First-principles data

- ZnSr2NAs [P2_1/m]: PBEsol (remark: doubtful) static dielectric constant 19.0
- Cs2TlVSe4 [I-42m], at 2 GPa: evGW0@PBEsol calculated smallest direct gap 3.282 eV
- Sn3C [R-3m]: r²SCAN formation energy 0.58 eV/atom
- Li2BaMg2Ga2 [R-3m]: r²SCAN volume 24.2 Å³/atom
- Ir3RuSr8 [Pm-3m]: LAK (remark: doubtful: it includes the strain energy of another functional's geometry) formation energy -0.01 eV/atom
- CdI2-type SnSe2, at 4 GPa: PET-MAD-S 1.6+D3(BJ) (machine-learned potential) mean lattice thermal conductivity at 300 K 6.235 W/(m K), lattice thermal conductivity across the c axis at 300 K 7.910 W/(m K), lattice thermal conductivity along the c axis at 300 K 2.887 W/(m K), mean lattice thermal conductivity at 300 K with a single isotope of each element 6.374 W/(m K) [experiment: SnSe2 (P-3m1) at ambient pressure: thermal conductivity 0.9 W/(m K) (single crystal, along c, 300 K, laser flash), thermal conductivity 6.9 W/(m K) (single crystal, in the basal plane, 300 K, laser flash)]
- TaTi6SiC4 [P-6m2]: vdW-DF2 volume 13.2 Å³/atom
- Sr4PbSe5 [I4/m]: LDA calculated band gap 2.10 eV
- CaMgSi [F-43m]: PBEsol (remark: doubtful) mean electronic relative permittivity 13.13, long-wavelength refractive index (mean over directions) 3.623
- ordered ScRhTe0.5S0.5 [P-4m2]: SCAN+rVV10 (remark: doubtful: it includes the strain energy of another functional's geometry) energy of mixing from ScRhTe and ScRhS in the F-43m structure 45.71 meV/atom
- PtGeS [P2_13]: AM05 (remark: doubtful) electron effective mass 0.36 m_e
- Pd2NiO4 [Cmmm]: SevenNet-0 (machine-learned potential) highest zone-centre vibration of the computed cell 553.8 cm⁻¹
- Ag2AsS3 [Imm2]: LDA (remark: doubtful: the average over energy may be far from the value at the Fermi level itself, and can even change the other way) density of states within about 0.2 eV of the Fermi level 0.422 states/eV per atom
- LiNaAlGaS4 [I-4]: PBE0 shear modulus (Hill average) 18.01 GPa, Young's modulus (Hill average) 47.58 GPa, elastic constant C11 73.21 GPa, elastic constant C12 29.22 GPa, elastic constant C13 38.61 GPa, elastic constant C33 46.61 GPa
- ordered GaP0.2As0.2Sb0.6 [R3m], -0.8% isotropic strain within the (10-10) plane: r²SCAN lattice constant c 50.80 Å, density 5.317 g/cm³, mean distance to the nearest neighbour 2.495 Å, shortest distance from P to its first shell of neighbours 2.350 Å, longest distance from P to its first shell of neighbours 2.512 Å, strain normal to the (10-10) plane 0.553 %
- ScAl2B6 [P6/mmm]: HSE06 calculated band gap 0.00 eV